Q: What does GGA-PBEsol give for Sr2CaWO6 (C2/m)?
A: The volume is 13.7 Å³/atom.
Experimentally, Sr2CaWO6 (P21/c) has a volume of 13.84 Å³/atom (293 K, diffraction).

Q: What does r2SCAN meta-GGA give for LaYS2 (R3m)?
A: The volume is 23.7 Å³/atom.

Q: What does HSE06 hybrid DFT give for AgHg2BSe2S2 (Pmn21)?
A: The volume is 22.4 Å³/atom.

Q: What does SevenNet-0 (machine-learned potential) give for IrCu3 (Pm-3m)?
A: The volume is 12.6 Å³/atom.

Task: estimate the AM05 result for CuHf3N4 (Pm-3m).
Answer: volume 11.0 Å³/atom

Task: estimate the N12 result for ScNi4Cd (F-43m).
Answer: volume 13.1 Å³/atom

Q: What does MS-PBEl give for Cu2Ga (P-3m1)?
A: The volume is 12.6 Å³/atom.

Q: What does DFT-LDA give for InGa5Sb6 (R3) (+1% biaxial strain in the (0001) plane)?
A: The volume is 29.2 Å³/atom.

Q: What does MACE-MPA-0 (machine-learned potential) give for LaCuNiP2 (I-4m2)?
A: The volume is 16.1 Å³/atom.

Task: estimate the r2SCAN meta-GGA result for CaZrP2O8 (P-3m1).
Answer: volume 13.2 Å³/atom

Task: estimate the PET-OMAD-S (machine-learned potential) result for ZrTaAu8 (Cmmm).
Answer: volume 17.4 Å³/atom

Q: What does r2SCAN meta-GGA give for Mg2CdSe3 (Cc)?
A: The volume is 27.1 Å³/atom.

Q: What does r2SCAN meta-GGA give for AlSb (aluminum antimonide) (P42/mnm)?
A: The volume is 31.0 Å³/atom.
In the lab, AlSb (F-43m) shows a volume of 28.86 Å³/atom (diffraction).

Task: estimate the HSE06 hybrid DFT result for HfNb3 (P4/mmm).
Answer: volume 18.8 Å³/atom

Q: What does PET-OMat-S (machine-learned potential) give for Pt5AlGa (P4/mmm)?
A: The volume is 16.0 Å³/atom.

Task: estimate the WC result for SrMgZnAl2 (I-4m2).
Answer: volume 22.5 Å³/atom